MACE-MPA-0 (machine-learned potential) run on chalcopyrite BeSiN2, +0.8% uniaxial strain along [001] finished: energy relative to the unstrained cell = 0.515 meV/atom, uniaxial stress, positive in tension = 2.454 GPa
mBJ run on ordered ScIn0.5Ga0.5O3 [P-3m1, no. 164] finished: calculated band gap = 4.19 eV
PBE run on GaN, +1.5% biaxial strain in the (0001) plane finished: lattice constant a = 3.267 Å, lattice constant c = 5.210 Å, density = 5.774 g/cm³, mean distance to the nearest neighbour = 1.980 Å, shortest distance from N to its first shell of neighbours = 1.980 Å, longest distance from N to its first shell of neighbours = 1.987 Å [experimental value: unstrained GaN (P63mc): a = 3.19 Å (300 K); unstrained GaN (wurtzite, P63mc): density = 6.15 g/cm³]
SevenNet-0 (machine-learned potential) run on AgAuPt2 [Pmm2, no. 25] finished: bulk modulus = 173 GPa
SevenNet-0 (machine-learned potential) run on ordered SnS0.5Se0.5 [P4/mmm, no. 123], -0.8% uniaxial strain along [100] finished: energy relative to the unstrained cell = 0.194 meV/atom, uniaxial stress, positive in tension = -0.290 GPa
PBE run on ordered AlP0.25As0.5Sb0.25 [P3m1, no. 156] finished: formation energy = -0.39 eV per atom
MACE-MPA-0 (machine-learned potential) run on TaSi2C3 [P3m1], +0.5% biaxial strain in the (11-20) plane finished: volume = 11.9 Å³ per atom
PBEsol run on ZnCdCaSe3 [P3m1, no. 156] finished: volume = 28.1 Å³ per atom
PBE run on Ag6STeI2 [C2, no. 5], -2.25% uniaxial strain along [001] finished: lattice constant a = 7.237 Å, lattice constant b = 7.436 Å, lattice constant c = 9.982 Å, density = 6.561 g/cm³, mean distance to the nearest neighbour = 2.688 Å, shortest distance from Ag to its first shell of neighbours = 2.522 Å
HSE06 run on Sr2KAsI2 [P-6m2, no. 187] finished: calculated band gap = 1.49 eV
rSCAN run on ordered Ga0.4Al0.6Sb [Imm2, no. 44] finished: calculated band gap = 1.10 eV
r2SCAN+D3(BJ) run on Mo4Se3S5 [Cm], -3.6% biaxial strain in the (100) plane (remark: doubtful) finished: mean electron effective mass = 0.48 electron masses
LDA run on AlIn2GaO6 [R3], on the lattice of ScIn2GaO6 finished: calculated band gap = 1.74 eV
RPBE run on ordered Ba0.5Sr0.5TiO3 [Amm2, no. 38], on the lattice of BaCaTi2O6 finished: calculated smallest direct gap = 2.666 eV [experimental value: Ba0.5Sr0.5TiO3 (alloy, Pm-3m): smallest direct gap = 3.96 eV (film, optical transmittance)]
LDA run on TiSSe [P-3m1, no. 164] finished: density of states at the Fermi level = 0.331 states/eV per atom
PBE run on TiCu [C2/m] finished: shortest distance from Cu to another atom = 2.470 Å
PET-OMAD-S (machine-learned potential) run on AuAg [P-6m2] finished: elastic Debye temperature = 203.6 K
MACE-MPA-0 (machine-learned potential) run on SnNbZrBa3O9 [Amm2, no. 38] finished: bulk modulus = 120 GPa
PBEsol run on V3HfN4 [P4/mmm, no. 123] finished: density = 8.501 g/cm³, mean distance to the nearest neighbour = 2.022 Å, lattice constant a = 2.996 Å, lattice constant c = 8.430 Å, mean distance from the V site to its 6 nearest neighbours = 2.107 Å
PBE run on Sr2CP2Cl2 [C2/m, no. 12], -3% biaxial strain in the (001) plane, other dimensions held finished: mean distance to the nearest neighbour = 2.359 Å, shortest distance from P to its first shell of neighbours = 1.640 Å, longest distance from P to its first shell of neighbours = 1.640 Å
PET-OMAD-S (machine-learned potential) run on GeSi3O8 [Cmmm], +0.8% biaxial strain in the (001) plane finished: energy relative to the unstrained cell = 1.444 meV/atom, mean in-plane stress, positive in tension = 3.502 GPa
GFN1-xTB (tight binding) run on ordered W0.25Mo0.75S1.75Se0.25 [P3m1, no. 156], -4.5% uniaxial strain along [1-100], other dimensions held (remark: doubtful: it relaxed to a cell whose proportions differ from the given one's by over 8%) finished: energy relative to the unstrained cell = 20.11 meV/atom, uniaxial stress, positive in tension = -8.518 GPa
PBEsol run on CuVSSe [Pmm2], -1% biaxial strain in the (001) plane finished: calculated band gap = 0.00 eV
PBEsol run on Al2Pt8Te [P4/mmm, no. 123] finished: density of states within about 0.4 eV of the Fermi level = 0.432 states/eV per atom
PBE+D3(BJ) run on AlB2N3 [P6_3/mmc, no. 194] finished: lowest optical phonon at the zone centre (negative if imaginary) = -300.1 cm⁻¹
PBE0@PBE run on WSSe [R3m, no. 160] finished: calculated smallest direct gap = 2.946 eV [experimental value: WSSe (alloy, P63/mmc): optical gap = 1.77 eV (1 layer, micro-photoluminescence peak)]
PBEsol run on ordered Ga0.5In0.5As [F-43m, no. 216] finished: density = 5.448 g/cm³, mean distance to the nearest neighbour = 2.512 Å, lattice constant a = 11.77 Å, mean distance from the In site to its 4 nearest neighbours = 2.600 Å
r²SCAN run on perovskite SnSrO3 [Pnma, no. 62] finished: density = 6.337 g/cm³, mean distance to the nearest neighbour = 2.155 Å, lattice constant a = 5.740 Å, lattice constant b = 8.101 Å, lattice constant c = 5.732 Å, mean distance from the Sr site to its 8 nearest neighbours = 2.694 Å [experimental value: density = 6.434 g/cm³ (perovskite, from unit-cell volume), a = 4.033 Å (perovskite, on the paper's own axes)]
LDA run on PdReSe4 [P3m1], at 1.5 GPa finished: net magnetic moment = 0.15 μB per atom
r²SCAN run on SiO2 [Cmcm, no. 63], +0.5% biaxial strain in the (100) plane finished: volume = 18.4 Å³ per atom [experimental value: unstrained SiO2 (P3121): volume = 12.62 Å³/atom (diffraction)]
PBEsol run on Al5CuNiPt2 [P3m1, no. 156], +1.5% uniaxial strain along [0001], other dimensions held (remark: doubtful) finished: energy relative to the unstrained cell = 1.780 meV/atom
r²SCAN run on NiPtRu2 [P3m1, no. 156], -1.5% biaxial strain in the (0001) plane (remark: doubtful: the average over energy may be far from the value at the Fermi level itself, and can even change the other way) finished: density of states within about 0.2 eV of the Fermi level = 1.240 states/eV per atom